davemaoite (CaSiO3) (Pm-3m); DD-RSH-CAM; calculated smallest direct gap: 8.439 eV
β-Li3TaO4, at 10 GPa; PBE0; calculated smallest direct gap: 6.877 eV; vs expt.: Li3TaO4 (C2/c) at ambient pressure: smallest direct gap 4.85 eV (diffuse reflectance)
AgCuZnSiS4 (I-4); DFT-HSE06; calculated smallest direct gap: 2.421 eV
Cd3Zn3TeS3Se2 (Cm); DFT-HSE06; calculated smallest direct gap: 1.728 eV
C2H4N2Se2 (P2_1/c); HSE06+D3; calculated smallest direct gap: 2.745 eV; direction-averaged hole mass m_h (harmonic mean): 1.270 m_e
YLa2O4Cl (P4/mmm); DFT-PBEsol; calculated smallest direct gap: 3.232 eV
Mg2ZnO3 (I4/mmm), -0.5% biaxial strain in the (100) plane; HSE06@PBE; calculated smallest direct gap: 5.122 eV
KNaPH (P3m1), +3% uniaxial strain along [11-20], other dimensions held; DFT-HSE06; calculated smallest direct gap: 2.038 eV; direction-averaged hole mass m_h (harmonic mean): 0.982 m_e; E(ε) − E(0): 2.567 meV per atom; tension-positive uniaxial stress: 1.244 GPa
Hf3TiSe8 (R-3m), on the lattice of Hf3ZrSe8; DFT (LDA) (remark: doubtful: the gap is so narrow that the bands may be crossed or inverted); calculated smallest direct gap: 0.118 eV
ScGe2SbTe5 (P3m1), +2% biaxial strain in the (0001) plane, other dimensions held; GW (G₀W₀@r2SCAN); calculated smallest direct gap: 0.726 eV
CdB2O3F2 (P31m); M05; calculated smallest direct gap: 6.352 eV
Al2Ga2SSe5 (P-3m1); HSE06+D3(BJ) (remark: doubtful); calculated smallest direct gap: 0.850 eV